DFT results

Ga$_{5}$AlN$_{6}$ in #25 / PET-OMat-S (machine-learned potential) / bulk modulus 170 GPa
Ti$_{2}$Cu$_{3}$Ni in #65 / DFT (PBEsol) / bulk modulus 150 GPa
AuGa in Pnma / DFT (r2SCAN) / bulk modulus 101 GPa
Nb3Ru5Ir4 in Pmmm, on the lattice of Nb3Ru5Co4 / DFT (r2SCAN) / bulk modulus 469 GPa
Rb2NaSbO4 in I-4 / DFT (PBEsol) / bulk modulus 31 GPa
Na$_{2}$MgCl$_{2}$Br$_{2}$ in #65 / vdW-DF2 / bulk modulus 20 GPa
ordered Mo$_{0.5}$W$_{0.5}$RuNi$_{2}$Si$_{5}$ in #5 / MACE-MPA-0 (machine-learned potential) / bulk modulus 168 GPa
Nb$_{5}$Co$_{2}$ in #139 / DFT (r2SCAN) / bulk modulus 189 GPa
PdTe$_{2}$ (palladium ditelluride) in #205 / DFT (r2SCAN) / bulk modulus 77 GPa [observed: PdTe2 (trigonal layered CdI2-type, P-3m1): bulk modulus = 59 GPa (powder, 300 K, high-pressure XRD)]
HgZn4As3 in R-3m / PET-OMAD-S (machine-learned potential) / bulk modulus 55 GPa
MgCdZnS3 in P63mc / MACE-MPA-0 (machine-learned potential) / bulk modulus 56 GPa
ordered Sc$_{0.5}$In$_{0.5}$N in #8 / MACE-MPA-0 (machine-learned potential) / bulk modulus 170 GPa